Calculated properties

Compound, Symmetry, Case, Method, Remark, Calculated band gap [eV], observed
Al2TeSe4, "I4/m, #87", -, r2SCAN+D4, -, 1.78, -
ZnCdTaN3, "C2/m, #12", -, HSE06 hybrid DFT, -, 2.19, -
CdAt2, "R-3m, #166", -, HSE06+D3, -, 2.20, -
CoPtNi2Al2, "P4mm, #99", "(110) slab, 8.0 Å thick film", SOGGA, -, 0.00, -
AmI2, P21/c, "(001) surface, 15.2 Å film", DFT (PBEsol), -, 0.75, -
LaO, "I-43m, #217", -, HSEsol, -, 0.00, "LaO (NaCl type, Fm-3m): band gap = 0 eV (metallic, no gap)"
U2SbN2, I4/mmm, -, PBEsol+SOC, -, 0.00, -
Ca6Pt5Ag, -, "(010) film, about 7 Å thick ({110} on the underlying cubic axes)", HSE06 hybrid DFT, -, 0.00, -
Ta2NbRu2Cu, P4mm, -, r2SCAN meta-GGA, -, 0.00, -
Mg4GaSn, P4/mmm, -, MS-PBEl, -, 0.00, -
Cd3Zn2Se2Te3, "Imm2, #44", -, optB88-vdW, -, 0.53, -
Ca2Au2PSb, P3m1, "(11-20) surface, 8.9 Å film", HSE12s, -, 1.17, -
In4GeS3, "I4/mmm, #139", "(100) slab, 8.4 Å thick film", HSE06 hybrid DFT, -, 0.00, -
GeSiC, "I-4m2, #119", "(100) slab, 8.3 Å thick film", HSE06 hybrid DFT, -, 0.00, -
MgMnTe2, "P-4m2, #115", -, WC, not the ground state, 0.68, -
ordered ScTe0.5S0.5, "P63/mmc, #194", -, HSE06 hybrid DFT, -, 0.00, -
Y4RuPt3, P4/mmm, "(110) surface, 12.1 Å film", HSE06 hybrid DFT, -, 0.00, -
AlBiO4, "Cmmm, #65", -, r2SCAN meta-GGA, -, 0.44, -
CrRh3, -, "(100)-cut slab, thickness ~8 Å, V replacing the outermost Cr atoms", DFT (PBEsol), -, 0.00, -
MgSc5Ni4, "P4/mmm, #123", "(110) slab, 6.7 Å thick film", HSE06 hybrid DFT, -, 0.00, -
AuAg2Sn, "I-4m2, #119", -, r2SCAN+rVV10, -, 0.00, -
Cs2AgCoCl6, "P-3m1, #164", -, rSCAN, -, 1.35, -
ordered Ba0.5Sr1.5Si3, "Amm2, #38", -, HSE06 hybrid DFT, -, 0.00, -
BeZnS2, Cm, "(11-20) surface, 5.4 Å film", DFT (PBEsol), -, 2.24, -
Cd4ZnHgS6, "Cm, #8", -, rSCAN, -, 1.11, -
Au2Cu3In, "P-62m, #189", -, HSE06 hybrid DFT, -, 0.00, -
wolframite-type MgMoO4, -, "(110) slab, 7.2 Å thick film", HSE06 hybrid DFT, -, 4.52, "bulk MgMoO4 (C2/m): band gap = 4.97 eV (single crystal, optical absorption edge)"
Sc3AlTe6, R-3, -, HSE06 hybrid DFT, -, 0.78, -
BeZnTe2, "Cm, #8", -, r2SCAN+SOC, -, 2.06, -
NiAl2, "C2/m, #12", "(100) slab, 19.3 Å thick film", r2SCAN meta-GGA, -, 0.00, -
CuAl2AsSe2, "I-4m2, #119", "(100) slab, 7.9 Å thick film", r2SCAN meta-GGA, -, 0.15, -
FeGeO3 clinopyroxene, C2/c, -, HSE06 hybrid DFT, doubtful, 1.47, -